| compound | symmetry | case | functional | remark | result | measured |
|---|---|---|---|---|---|---|
| ordered Ga₀.₅Al₀.₅Bi | P3m1, trigonal | +3% biaxial strain parallel to (0001), zero out-of-plane strain | DFT-PBEsol | doubtful | DOS within ~0.2 eV of E_F 0.060 states/eV per atom | - |
| NbAs | P-6m2 | - | DFT-PBE | - | atomic volume 17.7 Å3/atom | NbAs (I41md): volume = 17.39 Å³/atom (diffraction) |
| N₇Ti₃WZr₃ | Cm, monoclinic | - | DFT-PBE | - | DOS within ~0.4 eV of E_F 0.446 states/eV per atom | - |
| Th2S3-type O₃Ti₂ | Pnma, orthorhombic | under biaxial strain of +2% in the (001) plane | SevenNet-0 (machine-learned potential) | - | atomic volume 9.3 Å3/atom | unstrained O3Ti2 (R-3c): volume = 10.53 Å³/atom (diffraction) |
| CdZnSSe | Pmm2 | - | GLLB-SC | - | theoretical bandgap 2.05 eV | Cd0.5Zn0.5S0.5Se0.5 (wurtzite, P63mc): band gap = 2.45 eV (film, 300 K, optical transmission) |
| Mo₂NiSi₄Ti | Pm, monoclinic | -3% uniaxial deformation along [100] | DFT-PBE | - | longest Ni–neighbour distance in the first coordination sphere 2.588 Å; ⟨ε_⊥⟩ 1.141 % | - |
| CaNiGeH | P4/nmm | -1% biaxial strain in the (100) plane | DFT-r2SCAN | - | DOS within ~0.2 eV of E_F 0.337 states/eV per atom | - |
| C₄HfSi₃ | P3m1, trigonal | - | DFT-r2SCAN | - | E_form -0.25 eV/atom | - |
| AgAs₂CuS₂ | Pmn2₁, orthorhombic | -1.5% [100] uniaxial strain, lateral dimensions fixed | DFT-PBEsol | - | DOS within ~0.4 eV of E_F 0.088 states/eV per atom; E(ε) − E(0) 1.421 meV/atom; σ (uniaxial, tension positive) -1.382 GPa | - |
| Ba2ZrPbO6 | P4/mmm | - | DFT-PBE | without LO-TO splitting | maximum zone-center phonon frequency (no LO-TO splitting) 653 cm⁻¹ | - |
| NaO₃Sb | P4/mbm, tetragonal | - | DFT-r2SCAN | doubtful | hole eff. mass (directional harmonic avg.) 1.257 m_e | - |
| CuRh | Cm, monoclinic | - | DFT-PBE | - | DOS within ~0.4 eV of E_F 1.066 states/eV per atom; ΔE vs. P6̄m2 order -35.81 meV/atom | - |